Q: What does GGA-PBEsol give for livingstonite HgSb4S8?
A: The high-frequency dielectric constant is 13.2.
When HgSb4S8 (C2/c) is measured, the electronic permittivity is 7 (livingstonite, 295 K).

Q: What does RPBE give for α-CuN3?
A: The high-frequency dielectric constant is 2.56.

Task: estimate the r2SCAN0 result for Li2GeO3 (#36).
Answer: high-frequency dielectric constant 2.69

Q: What does GGA-PBE give for Cs2W3O9(TeO3) (P63)?
A: The high-frequency dielectric constant is 4.27.

Task: estimate the r2SCAN meta-GGA result for tetragonal BaO2.
Answer: high-frequency dielectric constant 3.36

Q: What does r2SCAN meta-GGA give for LiF (on the r2SCAN+rVV10 structure)?
A: The high-frequency dielectric constant is 2.00.
In the lab, it shows an electronic permittivity of 1.96.

Task: estimate the PBE+D3 result for FeCaSi2O6 hedenbergite.
Answer: high-frequency dielectric constant 15.0

Q: What does revPBE+D3 give for MgCa2Si2O7 (#113)?
A: The high-frequency dielectric constant is 2.89.

Task: estimate the r2SCAN+D3 result for X2-Y2SiO5.
Answer: high-frequency dielectric constant 3.32
In the lab, it shows an electronic permittivity of 3.11 (least principal value, infrared generalized ellipsometry).

Task: estimate the B3LYP result for aragonite CaCO3 (#62).
Answer: high-frequency dielectric constant 2.62
When CaCO3 (R-3c) is measured, the electronic permittivity is 2.63 (in the basal plane, infrared reflectance).

Task: estimate the r2SCAN+D3 result for Sr2InNbO6 (P21/c).
Answer: high-frequency dielectric constant 4.32

Q: What does r2SCAN meta-GGA give for BiSbTeSe2 (#160)?
A: The high-frequency dielectric constant is 18.4.
Experimentally, BiSbTeSe2 (alloy, R-3m) has an electronic permittivity of 35 (in the basal plane, infrared reflectance and interference fringes).

Q: What does PBE+D3 give for B1 PbSe?
A: The high-frequency dielectric constant is 21.9.
When it is measured, the electronic permittivity is 22.9 (low temperature).

Task: estimate the HSE06 hybrid DFT result for PbCuAsS3 (Pmn21).
Answer: high-frequency dielectric constant 7.30

Q: What does PBE+U give for ilmenite TiNiO3?
A: The high-frequency dielectric constant is 5.74.

Task: estimate the r2SCAN meta-GGA result for orthorhombic ScPrO3 (on the r2SCAN+rVV10 structure).
Answer: high-frequency dielectric constant 4.57

Task: estimate the r2SCAN+rVV10 with independent particles and G0W0's gap result for 2H-SnS2 (on the r2SCAN+rVV10 structure).
Answer: high-frequency dielectric constant 6.75
Experiment gives SnS2 (P-3m1) an electronic permittivity of 7.6 (in the basal plane, infrared reflectivity).

Task: estimate the PBE+D3 result for alpha-MoNa2O4.
Answer: high-frequency dielectric constant 2.91

Task: estimate the PBE+D3 result for hexagonal perovskite Ta4Ba5O15.
Answer: high-frequency dielectric constant 4.74

Task: estimate the r2SCAN+rVV10 with independent particles and G0W0's gap result for CdTe (on the r2SCAN+rVV10 structure).
Answer: high-frequency dielectric constant 6.89
When it is measured, the electronic permittivity is 7.1.

Q: What does r2SCAN with independent particles and r2SCAN's gap give for β-PbF2 (on the r2SCAN structure)?
A: The high-frequency dielectric constant is 3.44.
In experiments on it, the electronic permittivity is 2.9 (fluorite, approximate value).

Q: What does B3LYP give for ReO3-type ScF3?
A: The high-frequency dielectric constant is 2.03.

Task: estimate the r2SCANh result for cristobalite-type BPO4.
Answer: high-frequency dielectric constant 2.49
As measured, BPO4 (I-4) has an electronic permittivity of 2.7 (tetragonal I-4, single crystal, in the basal plane, 300 K, FTIR reflectivity).

Q: What does GGA-PBEsol give for PbO (#129)?
A: The high-frequency dielectric constant is 6.52.

Q: What does DFT-LDA give for perovskite ScGdO3?
A: The high-frequency dielectric constant is 5.10.

Task: estimate the RPBE result for trirutile Ta2CoO6.
Answer: high-frequency dielectric constant 6.40

Q: What does r2SCAN meta-GGA give for NbSbO4 (Pna21) (on the r2SCAN+D4 structure)?
A: The high-frequency dielectric constant is 5.70.

Task: estimate the HSE06 hybrid DFT result for CuSr2O2Cl2 (#139) (on the r2SCAN structure) (remark: on the structure from r²SCAN).
Answer: high-frequency dielectric constant 3.74
Experiment gives it an electronic permittivity of 3.8 (quoted experimental value).

Task: estimate the r2SCAN meta-GGA result for Ag2MoO4 (Fd-3m) (on the r2SCAN+D4 structure).
Answer: high-frequency dielectric constant 4.88

Task: estimate the revPBE result for Ga2BaGe2O8 (#14).
Answer: high-frequency dielectric constant 3.03

Q: What does GGA-PBE give for CoRbF3 (#221)?
A: The high-frequency dielectric constant is 3.09.
Experimentally, it has an electronic permittivity of 2.18 (infrared reflectivity fit).

Task: estimate the GGA-PBE result for rock-salt RbBr (#225).
Answer: high-frequency dielectric constant 2.46
When it is measured, the electronic permittivity is 2.33.